Calculated properties

Task: estimate the LDA result for As1 Br1 Na1 Y1 (space group R3m) (P = 8 GPa).
Answer: cell parameter a 3.974 Å, unit cell dimension c 18.89 Å, mass density 5.145 g/cc, mean nearest-neighbour distance 2.719 Å, shortest bond length from Na to its first coordination sphere 2.731 Å and distance from Na to its farthest first-shell neighbor 2.830 Å

Task: estimate the GGA-PBEsol result for lead metagermanate (PbGeO3) (space group Pm-3m).
Answer: cell parameter a 3.841 Å, mass density 9.605 g/cc, mean nearest-neighbour distance 2.080 Å, shortest bond length from Ge to its first coordination sphere 1.921 Å and distance from Ge to its farthest first-shell neighbor 1.921 Å
When PbGeO3 (phase not stated) is measured, the density is 6.54 g/cm³ (single crystal).

Q: What does PBE+U give for Ag1 O2 V1 (space group P41212)?
A: The cell parameter a is 5.859 Å and the unit cell dimension c is 7.195 Å.

Q: What does r²SCAN give for Au1 In1 (space group P4/mmm)?
A: The cell parameter a is 3.768 Å, the unit cell dimension c is 2.898 Å, the mass density is 12.59 g/cc and the mean nearest-neighbour distance is 2.898 Å.

Task: estimate the rev-vdW-DF2 result for C1 Ge2 Si2 Sn1 (space group P3m1) (P = 2 GPa).
Answer: cell parameter a 3.186 Å, unit cell dimension c 12.21 Å, mass density 5.136 g/cc, mean nearest-neighbour distance 2.230 Å, shortest bond length from Si to its first coordination sphere 1.892 Å and distance from Si to its farthest first-shell neighbor 2.431 Å

Task: estimate the PBE+D3(BJ) result for ZrTiSn2Te8 (space group P2/m) (+0.8% biaxial strain in the (100) plane).
Answer: cell parameter a 7.259 Å, lattice constant b 3.890 Å, unit cell dimension c 12.60 Å, mass density 6.524 g/cc, mean nearest-neighbour distance 2.846 Å and shortest bond length from Ti to its first coordination sphere 2.745 Å

Task: estimate the GGA-PBE result for ordered In0.5Al0.5P0.5As0.5 (space group Pmm2) (under biaxial strain of +1.2% in the (001) plane).
Answer: cell parameter a 4.158 Å, lattice constant b 4.188 Å, unit cell dimension c 5.776 Å, mass density 4.090 g/cc, mean nearest-neighbour distance 2.487 Å and shortest bond length from P to its first coordination sphere 2.433 Å

Q: What does r2SCAN+D3(BJ) give for zirconium tetrachloride (ZrCl4) (space group P2/c) (P = 8 GPa)?
A: The cell parameter a is 5.787 Å, the lattice constant b is 6.684 Å, the unit cell dimension c is 5.849 Å, the mass density is 3.616 g/cc, the mean nearest-neighbour distance is 2.359 Å and the shortest bond length from Zr to its first coordination sphere is 2.296 Å.
When ZrCl4 (P2/c) is measured, a = 6.361, b = 7.407, c = 6.256 Å (X-ray diffraction, on the paper's own axes). When ZrCl4 (P2/c) at ambient pressure is measured, the density is 2.8 g/cm³ (298 K).

Task: estimate the GGA-PBE result for Ti1 W2 (space group Cmmm) (under biaxial strain of +0.75% in the (001) plane).
Answer: cell parameter a 3.197 Å, lattice constant b 13.57 Å, unit cell dimension c 4.484 Å, mass density 14.19 g/cc, mean nearest-neighbour distance 2.723 Å and shortest bond length from Ti to its first coordination sphere 2.723 Å

Q: What does GGA-PBEsol give for Fe2 Ni2 Pd1 Pt3 (space group Pmm2)?
A: The cell parameter a is 3.725 Å, the lattice constant b is 3.780 Å, the unit cell dimension c is 7.450 Å, the mass density is 14.57 g/cc and the mean nearest-neighbour distance is 2.589 Å.

Q: What does r²SCAN give for kyanite (Al2SiO5) (space group P-1) (+1.5% uniaxial strain along [001])?
A: The cell parameter a is 5.548 Å, the lattice constant b is 7.110 Å, the unit cell dimension c is 7.967 Å, the mass density is 3.642 g/cc, the mean nearest-neighbour distance is 1.723 Å and the shortest bond length from Si to its first coordination sphere is 1.625 Å.
As measured, Al2SiO5 (P-1) has a = 7.126, b = 7.852, c = 5.572 Å (single crystal, single-crystal X-ray diffraction, on the paper's own axes). As measured, unstrained Al2SiO5 (kyanite, P-1) has a density of 3.6 g/cm³ (specific gravity).

Task: estimate the r²SCAN result for K6ZnSe4 (space group P63mc).
Answer: cell parameter a 10.19 Å, unit cell dimension c 7.901 Å, mass density 2.878 g/cc, mean nearest-neighbour distance 2.942 Å, shortest bond length from Se to its first coordination sphere 2.534 Å and distance from Se to its farthest first-shell neighbor 2.537 Å